Calculated properties

Calculations on Sc4PtGa12 (Im-3m) with r2SCAN yield a volume of 17 Å³/atom. Calculations on Ba6Cr5Ge5O24 (I4_1/a) with r2SCAN+U yield a volume of 14 Å³/atom. Calculations on BaAg2Cd2 (I4/mmm) with PBE yield a volume of 28 Å³/atom. Calculations on TlLuMg3S5 (Pmm2) with r2SCAN+rVV10 yield a volume of 20 Å³/atom. Experiment gives CdVO3 (Pnma) a volume of 13.39 Å³/atom (diffraction). Calculations on CdVO3 (Cmcm) with r2SCAN yield a volume of 16 Å³/atom. With r2SCAN, we obtain for LiMnAlH7 (P1) (no spin) a volume of 9 Å³/atom. With r2SCAN+U, we obtain for Cs2Co2O5 (P21) a volume of 21 Å³/atom. Experiment gives CoS (P63/mmc) a volume of 12.66 Å³/atom (diffraction). With r2SCAN, we obtain for CoS (Fm-3m) a volume of 16 Å³/atom. As measured, Pb3O2(SeO3) (Cmc21) has a volume of 18.11 Å³/atom (diffraction). With r2SCAN+rVV10, we obtain for plumboselite (Pb3O2(SeO3)) (Cmc21) a volume of 18 Å³/atom. Calculations on LiVO3 (Cmce) with r2SCAN+rVV10 yield a volume of 13 Å³/atom. With r2SCAN, we obtain for AgGaB4S8 (P-4) a volume of 16 Å³/atom. Calculations on RbRuOF4 (P2_1/m) with r2SCAN+rVV10 yield a volume of 15 Å³/atom.